Task: estimate the GGA-PBEsol result for orthorhombic K2CuF4 in Fmmm, No. 69 (remark: not the ground state).
Answer: heat of formation -2.25 eV/atom

Q: What does GGA-PBEsol give for trigonal InGaSc2N4 in P3m1, No. 156 (P3m1 ordering, 30% unlike pairs)?
A: The heat of formation is -1.00 eV/atom.

Task: estimate the GGA-PBEsol result for monoclinic Ge2Sb2Se2Te3 in Cm, No. 8.
Answer: heat of formation -0.10 eV/atom

Task: estimate the GGA-PBEsol result for orthorhombic FeGeSSe in Pmc2_1, No. 26 (remark: not the ground state).
Answer: heat of formation -0.05 eV/atom

Task: estimate the GGA-PBEsol result for B2 TaMo.
Answer: heat of formation -0.19 eV/atom

Task: estimate the r²SCAN result for monoclinic ordered Sc0.75In0.25N in C2/m, No. 12 (C2/m ordering, 46% unlike pairs).
Answer: heat of formation -1.62 eV/atom

Q: What does MACE-MPA-0 (machine-learned potential) give for La3TiBi2O9 in Cmmm?
A: The heat of formation is -2.34 eV/atom.

Task: estimate the PET-MAD-S 1.6 (machine-learned potential) result for rhombohedral Pb2SnCd2Se5 in R3m, No. 160.
Answer: heat of formation -0.62 eV/atom

Task: estimate the rev-vdW-DF2 result for SnVSeTe3 in P3m1.
Answer: heat of formation -0.15 eV/atom

Task: estimate the PBE+U result for orthorhombic Cd2CrO4 in Pbam, No. 55.
Answer: heat of formation -1.60 eV/atom

Task: estimate the GGA-PBE result for tetragonal Pt5InAl in P4/mmm, No. 123.
Answer: heat of formation -0.47 eV/atom

Q: What does rVV10 give for rhombohedral SnCdSeTe in R3m, No. 160?
A: The heat of formation is -0.37 eV/atom.

Q: What does GGA-PBE give for monoclinic Ta2Nb4C3 in C2/m, No. 12 (C2/m ordering, 50% unlike pairs)?
A: The heat of formation is -0.58 eV/atom.

Task: estimate the WC result for monoclinic SnCdGe2As4 in Cm, No. 8 (remark: doubtful: it includes the strain energy of another functional's geometry).
Answer: heat of formation 0.19 eV/atom

Task: estimate the GGA-PBE result for ZrNi6Ge3Si3 in P-6m2 (remark: doubtful: it includes the strain energy of another functional's geometry).
Answer: heat of formation -0.41 eV/atom

Q: What does MACE-MPA-0 (machine-learned potential) give for AlGa3N3As in Cm?
A: The heat of formation is -0.41 eV/atom.

Q: What does GGA-PBE give for orthorhombic Ag5In3Sb4 in Pmm2, No. 25?
A: The heat of formation is 0.09 eV/atom.

Task: estimate the GGA-PBE result for tetragonal Fe2Co3Pt3 in P-4m2, No. 115 (remark: doubtful: it includes the strain energy of another functional's geometry).
Answer: heat of formation -0.12 eV/atom

Task: estimate the revPBE result for Ba2ScTaO6 in P4/mmm (remark: doubtful: it includes the strain energy of another functional's geometry).
Answer: heat of formation -3.09 eV/atom

Task: estimate the LDA result for monoclinic GeZnO2 in P2_1/m, No. 11 (remark: doubtful: it includes the strain energy of another functional's geometry).
Answer: heat of formation -1.39 eV/atom

Q: What does GGA-PBE give for cubic Ti3InN4 in Pm-3m, No. 221?
A: The heat of formation is -1.01 eV/atom.

Task: estimate the revTPSS result for CuIn in Pm-3m (remark: doubtful: it includes the strain energy of another functional's geometry).
Answer: heat of formation 0.12 eV/atom

Task: estimate the GGA-PBE result for Hf3Si3N8 in R-3m (remark: doubtful).
Answer: heat of formation -1.02 eV/atom

Task: estimate the SCAN result for orthorhombic ordered Zr0.5Ti0.5C in Pmmn, No. 59 (remark: doubtful: it includes the strain energy of another functional's geometry).
Answer: heat of formation -0.79 eV/atom

Task: estimate the GGA-PBEsol result for monoclinic ordered Sc0.8Al0.2N in C2/m, No. 12.
Answer: heat of formation -1.89 eV/atom

As measured, Co2FeAl (alloy, Pm-3m) has a formation enthalpy of -90 kJ/mol (298 K, high-temperature direct synthesis calorimetry).
Q: What does GGA-PBEsol give for L21 Co2FeAl?
A: The heat of formation is -0.35 eV/atom.

Q: What does GGA-PBE give for SrCaO2 in P-6m2?
A: The heat of formation is -2.68 eV/atom.

Task: estimate the rVV10 result for trigonal Sc5SbSe2Te7 in P3m1, No. 156.
Answer: heat of formation -1.07 eV/atom

Task: estimate the GGA-PBEsol result for cubic ordered InSb0.25As0.75 in P-43m, No. 215.
Answer: heat of formation -0.15 eV/atom

Q: What does SevenNet-l3i5 (machine-learned potential) give for scheelite-type ZrGeO4?
A: The heat of formation is -2.50 eV/atom.

Q: What does RPBE give for Li6MnCl8 in Fm-3m?
A: The heat of formation is -1.73 eV/atom.

Q: What does GGA-PBEsol give for trigonal TaNbC in P3m1, No. 156?
A: The heat of formation is -0.61 eV/atom.